Compound	Symmetry	Case	Functional	Remark	Volume [Å³ per atom]	experiment
Sn2GeSe3	C2/c	-	DFT-r2SCAN	-	25.7	-
tetragonal Co1 Cr2 Rh4 V1	I4/mmm	at 6 gigapascals	DFT-PBEsol	doubtful	12.3	-
GaInO3	R3m	-	MACE-MPA-0 (machine-learned potential)	doubtful: it relaxed to a cell whose proportions differ from the given one's by over 8%	12.9	GaInO3 (P63/mmc): volume = 11.42 Å³/atom (diffraction)
orthorhombic ordered ZnS<sub>0.25</sub>Se<sub>0.5</sub>Te<sub>0.25</sub>	Pmm2	-	Stillinger-Weber (force field)	-	23.5	-